Simulation summary

## 3R β-CuCNS, ε_biax = -2% in the (10-10) plane
HSEsol results
calculated min. direct gap: 3.291 eV
expt.: CuCNS (rhombohedral beta-CuCNS, R3m): smallest direct gap 3.84 eV (film, UV-vis absorption)

## palladium lead phosphide Pd5PbP (space group No. 123)
DFT-PBEsol results
density of states within about 0.2 eV of the Fermi energy: 0.407 states/eV per atom

## spinel Ni2GeO4
hybrid DFT (HSE06) results
cell volume per atom: 10.0 Å^3/atom

## In2AlP2As (space group P3m1), -0.8% biaxial strain in the (0001) plane
PET-OMAD-S (machine-learned potential) results
cell volume per atom: 24.3 Å^3/atom

## lead lanthanum bismuth oxide Pb2LaBiO6 (space group No. 12), lattice fixed to that of Ba2LaBiO6
DFT-PBEsol results
calculated min. direct gap: 1.338 eV

## FeIr4In3 (space group P4/mmm), +1.2% biaxial strain in the (001) plane
DFT-PBEsol results
density of states within about 0.2 eV of the Fermi energy: 0.469 states/eV per atom
spin polarisation of the electronic states near the Fermi level: -27.07 %
maximum site-projected spin moment: 3.184 Bohr magnetons
local orbital moment on the most magnetic species: 0.107 Bohr magnetons
elastic strain energy: 2.636 meV atom⁻¹
mean biaxial stress (tension positive): 1.933 GPa

## BaP2O4H4 (space group Ccce), +0.5% uniaxial strain along [001]
BLYP+D3(BJ) results
remark: doubtful: it relaxed to a cell whose proportions differ from the given one's by over 8%
me*: 0.58 m0

## Rh4CuZnGa2 intermetallic (space group No. 123), P4/mmm site ordering, fraction of unlike pairs = 33%
vdW-DF-C09 results
remark: doubtful: it includes the strain energy of another functional's geometry
energy per atom referenced to the P4/mmm-ordered phase with 100% unlike pairs: 27.64 meV atom⁻¹

## ruthenium silver fluoride RuAgF6 (space group No. 148), -2.4% [0001] uniaxial strain
hybrid DFT (HSE06) results
maximum site-projected spin moment: 2.269 Bohr magnetons
longitudinal stress in uniaxial tension (+) or compression (−): -0.155 GPa

## Sc2InGaO6 (space group R3), R3 order with 33% unlike pairs
DFT-PBEsol results
cell volume per atom: 12.2 Å^3/atom

## CoAu3 intermetallic (space group No. 221)
DFT (LDA) results
remark: not the ground state
density of states within about 0.2 eV of the Fermi energy: 1.899 states/eV per atom
avg. Fermi velocity vF: 1.671 10⁵ m/s
maximum site-projected spin moment: 1.703 Bohr magnetons

## Ni4Rh5Cu intermetallic (space group No. 123)
hybrid DFT (HSE06) results
calculated band gap Eg: 0.00 eV

## Sb2TeO6 (space group No. 41)
MACE-MPA-0+D3(BJ) (machine-learned potential) results
remark: without LO-TO splitting
ω_max(Γ): 714 cm-1

## AgCuZnSnSe4 (space group C2), I-4 order
hybrid DFT (HSE06) results
cell volume per atom: 25.0 Å^3/atom

## SnGe3Se4 (space group No. 47)
DFT-PBEsol results
cell volume per atom: 22.8 Å^3/atom

## lithium gallium sulfide LiGaS2 (space group No. 31)
DFT (r2SCAN) results
cell volume per atom: 20.2 Å^3/atom
expt.: LiGaS2 (Pna21): volume 19.90 Å³/atom (diffraction)